DFT results

Formula	Symmetry	Case	Functional	Remark	Calculated band-gap energy [eV]	measured
Ga2TeSe	No. 160	-	LDA	-	0.25	GaTe0.5Se0.5 (alloy, monoclinic, C2/m): band gap = 1.8 eV (nanostructure, photoluminescence)
MgB2Cl8	No. 164	-	optB88-vdW	-	3.53	-
GaAl3P3As	Cm	-	HSE06@PBE	-	2.13	-
wurtzite SiC	-	from an initial WZ structure	PBEsol	-	2.12	band gap = 3.2 eV (2H)
AgCl	No. 186	-	r2SCAN+D4	-	1.55	AgCl (Fm-3m): band gap = 3.2 eV (298 K)
GaLuO3	R3	-	PBEsol	doubtful	3.08	-
Hf2GeSiO8	No. 82	under an applied pressure of 3 GPa	PBE0@PBE	-	7.39	-
Li4AgF5	No. 12	-	PBEsol	-	2.71	-
Mg2ZnO3	No. 156	P3m1 atomic arrangement with 17% mixed pairs	LDA	-	1.82	-
cubic SrTiO3	No. 221	(001)-plane biaxial strain: +1%, cell clamped out of plane	GW (G₀W₀@PBE)	-	3.10	unstrained SrTiO3 (Pm-3m): band gap = 3.2 eV (298 K)
CsHgBr3	No. 221	-	WC	-	0.00	CsHgBr3 (trigonal noncentrosymmetric, P32): band gap = 3.0 eV (powder, UV-vis diffuse reflectance)
Ge3HfO8	No. 71	-	HSE06@PBE	-	3.38	-